Simulation summary

formula	space group	method	atomic volume [A^3/atom]	experimental value
Ag6InGa8	R-3	r2SCAN meta-GGA	18.3	-
Rh2CrSn	P4/mmm	r2SCAN meta-GGA	15.3	-
WPd3	Pmmn	r2SCAN meta-GGA	14.8	-
Ba3Zn4Ge2	C2/m	r2SCAN meta-GGA	27.9	-
RbAcTa2O7	P4/mmm	r2SCAN meta-GGA	15.7	-
LaScNi2	R-3m	r2SCAN meta-GGA	20.1	-
Cr3AlB4	Pmmm	r2SCAN meta-GGA	8.7	volume = 8.83 Å³/atom (diffraction)
Pd13Sn2	P-1	r2SCAN meta-GGA	15.5	-
YNbFe10	Pmmm	r2SCAN meta-GGA	14.0	-
Ga3Ge	Pm-3m	r2SCAN meta-GGA	18.2	-
CsRbSeS	P3m1	r2SCAN+rVV10	38.3	-
NaCuZrTeSe2	Cmcm	r2SCAN meta-GGA	24.3	-
RaCeBr4	C2/c	r2SCAN+U	35.9	-
YNiPdSi2	I-4m2	r2SCAN meta-GGA	15.9	-
NbCr2Ni9	P4/mmm	r2SCAN meta-GGA	11.4	-
Y5Zn2Te	I4/mcm	r2SCAN meta-GGA	26.4	-
SrY4In5	P4/mmm	r2SCAN meta-GGA	27.8	-
KCeVWO6	Cm	r2SCAN+U	12.3	-
Ca2MnSnCl8	P2/m	r2SCAN+U+rVV10	26.6	-
NiCuZnAl	F-43m	r2SCAN meta-GGA	12.1	-
Sc2Ag2Zn15	R-3m	r2SCAN meta-GGA	15.2	-
La6Rh3Au	P21/m	r2SCAN meta-GGA	29.7	-
alpha-YbPdSn	-	r2SCAN meta-GGA	21.6	-
U2Sn2S7	Imm2	r2SCAN meta-GGA	22.0	-